{"compound": "magnesium indium molybdenum fluoride (Mg7In8MoF40)", "space_group": "P-1", "method": "r²SCAN0", "volume [Å³ per atom]": 13}
{"compound": "Bi4Ge3O12", "space_group": "I-43d", "measured": "volume = 15.34 Å³/atom (diffraction)", "method": "r²SCAN+rVV10", "volume [Å³ per atom]": 15}
{"compound": "Cd4GeS6", "space_group": "Cc", "measured": "volume = 23.06 Å³/atom (293 K, diffraction)", "method": "r2SCAN", "volume [Å³ per atom]": 24}
{"compound": "Y3Au intermetallic", "space_group": "Pnma", "method": "PBEsol", "volume [Å³ per atom]": 27}
{"compound": "scandium germanide (Sc3Ge4)", "space_group": "Cmcm", "method": "r2SCAN", "volume [Å³ per atom]": 19}
{"compound": "cadmium manganese oxide (Cd6MnO8)", "space_group": "Fm-3m", "method": "r2SCAN", "volume [Å³ per atom]": 13}
{"compound": "Hf2ZrGaN", "space_group": "Cmcm", "method": "r²SCAN+rVV10", "volume [Å³ per atom]": 16}
{"compound": "ScZn2 intermetallic", "space_group": "P63/mmc", "method": "r2SCAN", "volume [Å³ per atom]": 17}